DFT results

With DFT-HSE06, we obtain for the (100) surface of Pb2FeTaO6 (I4/m) (11.2 Å film) (remark: not the ground state) an average nearest-neighbor distance of 1.988 Å, a distance between the top and bottom atomic planes of the slab of 10.79 Å and a shortest interatomic distance d_min of 1.783 Å.
With DFT-r2SCAN, we obtain for CoIr₆Ru₅ (Immm) a lattice parameter along the a axis of 3.792 Å, a lattice constant b of 7.606 Å, a unit-cell parameter c of 11.39 Å, a crystallographic density Dx of 17.36 g/cc, an average nearest-neighbor distance of 2.668 Å and a shortest interatomic distance d_min of 2.656 Å.
With PBEsol+D3, we obtain for a sheet of Ag2TeI6 (P-31m) (2 layers) an E_vac − E_VBM of 5.59 eV.
Calculations on Sb_Se (site 7 of 7) in a sheet of ordered SnS₀.₂₅Se₁.₇₅ (1-in-21 replacement) with DFT-HSE06 yield a theoretical max. energy gap near EF of 0.661 eV and a theoretical E_LUMO − E_HOMO of 0.000 eV.
With N12-SX, we obtain for a neutral Te vacancy (site 5 of 5) in Cd2Zn3Te5 (Cm) (30-atom cell) a theoretical max. energy gap near EF of 1.886 eV and a theoretical E_LUMO − E_HOMO of 1.886 eV. In experiments on Cd0.4Zn0.6Te (alloy, zincblende, F-43m), the optical gap is 1.7 eV (film, direct, thermally evaporated, annealed at 400 C in Ar, UV-VIS-NIR spectroscopy).
Calculations on the (010) surface of GaAl2PSb2 (Cm) (4.2 Å film) with DFT-r2SCAN yield an electron affinity (EA) of 3.65 eV.
With HSE06+D3(BJ), we obtain for 1T-niobium disulfide (P3̄m1) a theoretical band-gap energy of 0.00 eV. Measurements on NbS2 (P63/mmc) find a band gap of 0 eV (a metal, no gap).
With SOGGA, we obtain for the Bi₂NiO₆(001) surface (P4₂/mnm) (9.8 Å thick) (remark: doubtful: it includes the strain energy of another functional's geometry) a surface energy γ of 1.10 J/m^2.
Calculations on a 2D form of Sn₂HfS₆ (P3̄1m) (layer count 3) with r2SCAN+D3(BJ) yield a theoretical direct band gap of 1.282 eV.
Calculations on Be_Si in tribarium silicate (I4/mcm) (1-in-4 replacement) with DFT-r2SCAN yield a theoretical max. energy gap near EF of 3.443 eV and a theoretical E_LUMO − E_HOMO of 0.380 eV.
With DFT-HSE06, we obtain for Cu₄Si₂Se₅S (Cm) an electron band mass of 0.19 mₑ.
With DFT-r2SCAN, we obtain for Ti substituting for Mo in MoNi5 (F-43m) (1 in 4) a density of states N(E) averaged over approximately EF ± 0.4 eV of 0.895 states/eV per atom.
With DFT (LDA), we obtain for a 2D form of Sn₄Ge₄Se₅Te₃ (Pm) (1-layer-thick film) (remark: doubtful: the cells may differ in a second way, such as a distortion that only some of them made, so their differences needn't come from the stated change) an electron band mass of 0.21 mₑ.
With M06, we obtain for α-rubidium azide (I4/mcm) a theoretical max. energy gap near EF of 6.108 eV and a theoretical E_LUMO − E_HOMO of 6.108 eV.
With DFT-HSE06, we obtain for Au_Pb in Hf₂PbSrO₆ (Amm2) (1-in-4 replacement) a lattice parameter along the a axis of 4.124 Å, a lattice constant b of 8.199 Å, a unit-cell parameter c of 8.078 Å, a mean distance between the dopant and its 4 nearest neighbours of 2.254 Å and a ΔV_atom/V_atom of -2.517 %.
With GAM, we obtain for neutral V_S (site 2 of 5) in W₃NbS₅Se₃ (P3m1) (relative to the pure elements, supercell of 36 atoms) (remark: doubtful: it includes the strain energy of another functional's geometry) a defect formation enthalpy ΔHf of 2.74 eV.